Calculations on the (010) surface of CaZn3O4 in Amm2 (11.8 Å film) with r²SCAN (remark: doubtful: the cells may differ in a second way, such as a distortion that only some of them made, so their differences needn't come from the stated change) yield an average nearest-neighbor distance of 1.963 Å, an extent of the slab's atomic coordinates along the surface normal of 10.57 Å and a shortest interatomic distance of 1.893 Å.
With PBE, we obtain for Zn on the Ag site (next to 4 Br and 2 Cl) in ordered AgBr0.75Cl0.25 in #221 (substitution level 1/16) an a of 5.812 Å, a mean dopant–neighbour distance over the 6 closest atoms of 2.648 Å and a volumetric strain based on volume per atom of 1.371 %.
With r²SCAN, we obtain for the AuGaLi(110) surface in #216 (film 10.6 angstroms in thickness) a surface energy of 0.68 J/m^2.
In the lab, Bi2O3 (P21/c) shows a formation enthalpy of -571 kJ/mol (298 K). Calculations on α-bismuth(III) oxide with PBE+D4 (remark: doubtful: it includes the strain energy of another functional's geometry) yield a formation energy from the elements of -1.35 eV per atom.
With PBE, we obtain for the (100) surface of Na3Ag2Cl5 in C2/m (11.5 Å film) an ionization energy of 6.78 eV.
In the lab, Cs2MnS2 (Ibam) shows a volume of 33.54 Å³/atom (diffraction). Calculations on Cs2MnS2 in #72 with MACE-MPA-0 (machine-learned potential) yield a volume of 34.2 Å³/atom.
Calculations on Al4GaInN6 in #8 with PBEsol yield an a of 11.74 Å, a b of 3.183 Å, a unit-cell edge length c of 7.567 Å, a calculated density of 4.575 g/cm3, an average nearest-neighbor distance of 1.910 Å and a conventional unit-cell parameter β of 104.9 degrees.
With PBEsol, we obtain for a neutral Al-site vacancy (next to 8 Al and 4 Ti) in Al9Nb3Ti4 in #123 (pure-element reservoirs, 32-atom supercell) a defect formation enthalpy ΔHf of 1.38 eV.
Calculations on a neutral Ge-site vacancy (site 1 of 5) in Ge5Si7 in #156 (Si-rich limit, 36-atom supercell) with PBEsol yield a defect formation enthalpy ΔHf of 2.40 eV.
With PBEsol, we obtain for In2N5Sc2Y in #8 an a of 10.82 Å, a b of 3.279 Å and a unit-cell edge length c of 7.969 Å.
With SCAN, we obtain for the Al2GaSb3(11-20) surface in #156 (film 6.5 angstroms in thickness) (remark: doubtful: it includes the strain energy of another functional's geometry) a surface energy of 0.67 J/m^2.
Calculations on KLaO6Ti2 in #121 with SevenNet-l3i5 (machine-learned potential) yield a volume of 12.2 Å³/atom.
With HSEsol, we obtain for the hafnium germanate(001) surface in #13 (film 9.9 angstroms in thickness) a calculated smallest direct gap of 4.289 eV.
Calculations on a sheet of 2H-WSSe in P63mc (1 layer) with r²SCAN+D3(BJ) yield an average nearest-neighbor distance of 2.451 Å, a geometric thickness (center to center of the outermost atoms) of 3.228 Å and an a of 3.236 Å.
With PET-MAD-S 1.6+D3(BJ) (machine-learned potential), we obtain for the AlAs2In2P(010) surface in #8 (film 8.3 angstroms in thickness) a surface energy of 0.82 J/m^2.
With r²SCAN+D3(BJ), we obtain for MoS8Ta2Ti in #25 a density of electronic states g(E) within roughly 0.4 eV on either side of the Fermi level of 0.560 states/eV per atom.